r²SCAN gives RbMnCl3 (rubidium manganese trichloride) (Pm-3m) a largest local moment of 4.39 Bohr magnetons, a saturation magnetisation μ_0M_s of 0.00 T and a FM stabilisation energy against the most favourable competing order of -69 meV per magnetic atom. In experiments on RbMnCl3 (phase not stated), the ordered moment is 3.9 μB (for Mn, 4.2 K, from (100)+(003)+(101) magnetic lines, neutron diffraction).

r²SCAN predicts that Na2ZnGeO4 (Pc) (no spin) has a V/N of 13.2 Å³ per atom. As measured, Na2ZnGeO4 (Pc) has a volume of 13.26 Å³/atom (diffraction).

HSE gives Pb7As6O21Cl2 (P63/m) a calculated energy band gap of 3.96 eV.

r2SCAN+rVV10 gives AgHgBr3 (Cc) a B0 of 19 GPa.

r2SCAN+U+rVV10 predicts that CoBr2 (cobalt(II) bromide) (Pnnm) has a net spin moment of 0.00 μB/atom.

a learned potential, which relaxed it where DFT didn't predicts that CrB2O5F2 (Cm) has a volume of the structure optimised with an ML potential alone of 10.69 Å³ per atom, a ΔEf (MLIP-only relaxation) of -2.169 eV atom⁻¹ and a MLIP E_hull (MLIP-relaxed structure) of 139 meV/atom.

HSE gives Na2SiS3 (Cmc21) a calculated energy band gap of 4.19 eV.

HSE gives Na2TiTeO6 (R3) a net spin moment of 0.00 μB/atom.

r2SCAN+rVV10 gives Rb2TlAuS2 (C2/c) a B0 of 21 GPa.

r2SCAN+rVV10 predicts that SnSO4 (stannous sulfate) (P21/m) has a formation energy of -1.50 eV atom⁻¹. Experiment gives SnSO4 (Pnma) a formation enthalpy of -887 kJ/mol (298.15 K).

r²SCAN predicts that KO3 (potassium ozonide) (I4/mcm) has a formation energy of -0.67 eV atom⁻¹. Experimentally, KO3 (I4/mcm) has a formation enthalpy of -261 kJ/mol (tetragonal).

r²SCAN predicts that RbCuCl3 (rubidium copper trichloride) (Pbcn) has a net spin moment of 0.00 μB/atom.

r2SCAN+rVV10 gives K2HgTe2 (Ibam) an energy liberated on incorporation of O2 of 3.96 eV per molecule and a gravimetric O2 uptake in the first step of 9.0 %.

GGA-PBE gives Co2ZrPb (Fm-3m) a V/N of 16.2 Å³ per atom.

r²SCAN predicts that Y2Co15Zn2 (R-3m) has a largest local moment of 1.90 Bohr magnetons, a saturation magnetisation μ_0M_s of 1.19 T, an abs(P(EF)) of 58 % and a FM stabilisation energy against the most favourable competing order of 137 meV per magnetic atom.

GGA-PBE predicts that InNbF6 (Fm-3m) has a ρ_calc of 2.50 g cm⁻³, a decomposition energy (negative if stable) of -89 meV/atom and an E_coh of 4.88 eV atom⁻¹.

r2SCAN+D4 gives (SBrF2)(BF4) (P-1) a ρ_calc of 2.66 g cm⁻³ and a decomposition energy (negative if stable) of 31 meV/atom.

r2SCAN+U gives GdAlWO6 (Pna21) a net spin moment of 0.00 μB/atom.

diffusion Monte Carlo on cohesion (with LDA's fixed nodes) predicts that B6P (boron subphosphide) (R-3m) has a DMC cohesive energy of 5.98 eV atom⁻¹.

r2SCAN+U gives CeAcSc2O6 (Pmc21) (remark: the magnetic order is undecided) a largest local moment of 0.95 Bohr magnetons, a saturation magnetisation μ_0M_s of 0.09 T and a FM stabilisation energy against the most favourable competing order of 0.0 meV per magnetic atom.

GGA-PBE gives NaI (sodium iodide) (P63mc) a V/N of 45.8 Å³ per atom. In the lab, NaI (Fm-3m) shows a volume of 33.90 Å³/atom (diffraction).

GGA-PBE gives Fe3B (I-42m) a largest local moment of 1.98 Bohr magnetons, a saturation magnetisation μ_0M_s of 1.69 T, an abs(P(EF)) of 0.0 % and a FM stabilisation energy against the most favourable competing order of 56 meV per magnetic atom. In experiments on Fe3B (tetragonal, I-4), the saturation magnetisation is 1.61 T (298 K).

r²SCAN gives V(HF2)F2 (C2/c) a largest local moment of 1.54 Bohr magnetons and a saturation magnetisation μ_0M_s of 0.31 T.

a test of r2SCAN+U's magnetic order (no splitting calculated) gives MnCrF5 (C2/c) an average altermagnetic splitting ⟨ΔE⟩ from HSE06 of 0.000 eV.

r²SCAN predicts that ReP2O7 (R-3) has a degree of spin polarisation of a current flowing in the best direction of 0.0 %, a maximum altermagnetic spin splitting of 0.00 eV and an average altermagnetic spin splitting of 0.000 eV.

r²SCAN predicts that RbCuZrSe3 (Cmcm) has a V/N of 25.6 Å³ per atom.

r2SCANh predicts that Cs2NbOCl4F (I4mm) has a V/N of 29.0 Å³ per atom.

r2SCAN+rVV10 gives CsRbSnI6 (P-4n2) a ρ_calc of 4.74 g cm⁻³, a decomposition energy (negative if stable) of -2 meV/atom and an E_coh of 2.58 eV atom⁻¹.

r2SCAN+rVV10 predicts that ReSeBr3 (C2/m) has a ρ_calc of 6.58 g cm⁻³, a decomposition energy (negative if stable) of 37 meV/atom and an E_coh of 3.41 eV atom⁻¹.

GGA-PBE gives AgAlSiS4 (Pc) a net spin moment of 0.00 μB/atom.

r²SCAN gives NbVO2 (Cmmm) a formation energy of -2.19 eV atom⁻¹.

GGA-PBE gives CsNbN2 (I-42d) a ρ_calc of 4.86 g cm⁻³, a decomposition energy (negative if stable) of -171 meV/atom and an E_coh of 5.38 eV atom⁻¹.